Calculated properties

[WC] KNa₂As in R3m: volume = 32 Å³/atom
[HSE12+SOC] Sr2In2PAs in P-6m2: volume = 29 Å³/atom
[optB88-vdW] full-Heusler TiNi₂Sn: volume = 14 Å³/atom; vs experimental value: volume = 14.11 Å³/atom (diffraction)
[CHGNet 0.3.0+D3(BJ) (machine-learned potential)] ordered WS₁.₂₅Se₀.₇₅ in P3m1, at 1.5 GPa: volume = 18 Å³/atom
[r2SCAN] Mg₄Rh₃Ni in R-3m: volume = 14 Å³/atom
[r2SCAN] Al5BiAs2Se3 in Pmm2: volume = 26 Å³/atom
[HSEsol] Hf4Cr in I4/m: volume = 20 Å³/atom
[BLYP] Cs₂AgRhF₆ in Fm-3m: volume = 19 Å³/atom
[PET-OMAD-S+D3(BJ) (machine-learned potential)] LiTiRhSi in F-43m: volume = 12 Å³/atom
[PET-OMat-S (machine-learned potential)] Y₂ZrP₃ in Fmmm: volume = 21 Å³/atom
[PBEsol] dhcp palladium: volume = 15 Å³/atom; vs experimental value: Pd (Fm-3m): volume = 14.75 Å³/atom (diffraction)
[HSE06] ordered LiHgP₀.₅Sb₀.₅ in R3m, under uniaxial strain of -1.5% in the [1-100] direction: volume = 22 Å³/atom
[r2SCAN] Sc2HfTe4 in Cmmm, +2% biaxial strain in the (001) plane: volume = 29 Å³/atom
[PET-MAD-S 1.6 (machine-learned potential)] NiSi (nickel monosilicide) in Pmmn: volume = 11 Å³/atom; vs experimental value: NiSi (Pnma): volume = 12.10 Å³/atom (diffraction)
[PBEsol] Cs₂CaMgAs₂ in P-4m2: volume = 33 Å³/atom
[LDA] Co3N in P6322: volume = 9 Å³/atom
[r2SCAN+D3(BJ)] BiSeBr (bismuth selenobromide) in P2₁/m: volume = 32 Å³/atom
[r2SCAN+rVV10] Ti₄AuAg in Cmmm: volume = 17 Å³/atom
[r2SCAN+D3(BJ)-ATM] ordered Ba₁.₅Sr₀.₅N₂Cl in P1: volume = 22 Å³/atom
[MACE-MPA-0 (machine-learned potential)] YScIn₂N₄ in R-3m, at 15 GPa: volume = 12 Å³/atom
[PBEsol] ordered Hg₀.₂₅Cd₀.₇₅O in Pmmm, under uniaxial strain of +1.5% in the [010] direction: volume = 13 Å³/atom
[r2SCAN] Y6C3SeS2 in C2/m: volume = 19 Å³/atom
[PBEsol] Sc2S3 in C2/m, -2.25% uniaxial strain along [010]: volume = 20 Å³/atom
[PET-OMat-S (machine-learned potential)] Al3BN2As2 in Cm: volume = 14 Å³/atom